| crystal | space group | system | method | remark | result | observed |
|---|---|---|---|---|---|---|
| SnAl | P63/mmc | - | WC | - | heat of formation 0.29 eV per atom | - |
| ordered W$_{0.75}$Mo$_{0.25}$S$_2$ | Pmm2 | +1.6% biaxial strain parallel to (010) | HSE06@PBE | - | calculated band gap 1.26 eV | W0.75Mo0.25S2 (alloy, P63/mmc): band gap = 2.27 eV (1 layer, 300 K, scanning tunnelling spectroscopy) |
| Br$_3$CsCu$_2$ | Cmcm | under an applied pressure of 2 GPa | LDA | - | average volume per atom 24.2 Å3/atom | Br3CsCu2 (Cmcm) at ambient pressure: volume = 29.52 Å³/atom (diffraction) |
| C$_5$Ta$_4$W | R$\bar{3}$m | - | SCAN | - | average DOS within approximately ±0.2 eV of the Fermi level 0.326 states/eV per atom | - |
| AlBN$_2$ | P$\bar{6}$m2 | - | r2SCAN0 | - | calculated band gap 5.12 eV | - |
| HfO$_6$Si$_2$ | C222 | - | LDA | - | heat of formation -3.27 eV per atom | - |
| Cu$_7$InO$_4$ | C2/m | -1% biaxial strain parallel to (001) | revTPSS | - | calculated band gap 0.27 eV | - |
| F$_8$PdPt | C2 | - | PBE | doubtful | m$_h$* (harmonic average over directions) 3.415 m0 | - |
| KO$_3$Sb | Pm$\bar{3}$m | under an applied pressure of 2 GPa | PBEsol | - | bulk modulus B 153 GPa | - |
| ordered Hf$_{0.5}$Ti$_{0.5}$N | P$\bar{6}$m2 | uniaxial [1$\bar{1}$00] strain of +1% | PBEsol | - | lattice parameter a 3.050 Å; cell parameter along the c axis 5.216 Å; calculated density 10.11 g cm⁻³; average nearest-neighbor distance ⟨d$_{NN}$⟩ 2.166 Å; shortest Hf–neighbor distance in the first coordination shell 2.213 Å; longest Hf bond length in the first coordination shell 2.225 Å | - |
| BiGaSb$_2$Te$_6$ | R3m | - | r2SCAN+rVV10 | doubtful: it includes the strain energy of another functional's geometry | heat of formation -0.17 eV per atom | - |
| Al₄SSeTe₂ | P3m1 | on the lattice of Ga4Te2SeS | PBE+D3(BJ) | - | m$_h$* (harmonic average over directions) 0.330 m0 | - |
| O$_6$Si$_2$Ti | C2 | -1% biaxial strain parallel to (100) | PBEsol | - | lattice parameter a 9.428 Å; unit cell dimension b 4.915 Å; cell parameter along the c axis 5.630 Å; calculated density 2.547 g cm⁻³; average nearest-neighbor distance ⟨d$_{NN}$⟩ 1.646 Å; shortest O–neighbor distance in the first coordination shell 1.625 Å | - |
| B$_5$GaN$_6$ | P$\bar{6}$2m | -0.8% biaxial strain parallel to (11$\bar{2}$0) | SevenNet-0+D3(BJ) (machine-learned potential) | doubtful: it relaxed to a cell whose proportions differ from the given one's by over 8% | energy difference ΔE with respect to the unstrained lattice 1.056 meV atom⁻¹; mean in-plane normal stress in the tension-positive convention -2.075 GPa | - |
| AlC$_2$V | P3m1 | - | PBEsol | - | average DOS within approximately ±0.2 eV of the Fermi level 0.271 states/eV per atom | - |
| ordered Cs$_{0.25}$K$_{0.75}$ | Fm$\bar{3}$m | - | PBE+D4 | - | average volume per atom 83.8 Å3/atom | - |
| LaScS3 | Pnma | -0.75% biaxial strain in the (010) plane | PBEsol | - | longest La bond length in the first coordination shell 3.307 Å; out-of-plane strain normal to (010) 0.612 % | - |
| Sn | Pm-3m | - | r²SCAN | - | average DOS within approximately ±0.2 eV of the Fermi level 0.538 states/eV per atom; Fermi-surface average of v$_F$ 13.51 10⁵ m/s | - |
| ordered Sn$_{0.5}$Ge$_{0.5}$O | Cmc2$_1$ | - | LDA | - | conduction-band effective mass 0.44 m0 | - |
| D022-Ga$_3$Ti | I4/mmm | uniaxial [110] strain of -1% | PBE | - | lattice parameter a 3.785 Å; cell parameter along the c axis 8.833 Å; calculated density 6.748 g cm⁻³; average nearest-neighbor distance ⟨d$_{NN}$⟩ 2.662 Å; shortest Ti–neighbor distance in the first coordination shell 2.662 Å; longest Ti bond length in the first coordination shell 2.908 Å | unstrained Ga3Ti (I4/mmm): a = 3.789, c = 8.734 Å (diffraction) |
| fluorite-type PtSn2 | Fm-3m | - | PBE+SOC | - | average DOS within approximately ±0.2 eV of the Fermi level 0.344 states/eV per atom; Fermi-surface average of v$_F$ 8.410 10⁵ m/s | - |
| ordered Mg$_{0.625}$Zn$_{0.375}$Se | R3m | - | MACE-MPA-0+D3(BJ) (machine-learned potential) | - | stiffness matrix element C44 44.44 GPa | - |
| Li3Cl2F | I4/mmm | - | PBEsol | without LO-TO splitting | maximum zone-center phonon frequency (no LO-TO splitting) 526 cm^-1 | - |
| ordered CuI$_{0.25}$Cl$_{0.75}$ | P$\bar{4}$3m | -1% biaxial strain parallel to (111) | optB88-vdW | - | calculated smallest valence-to-conduction band gap at the same k-point 0.636 eV | - |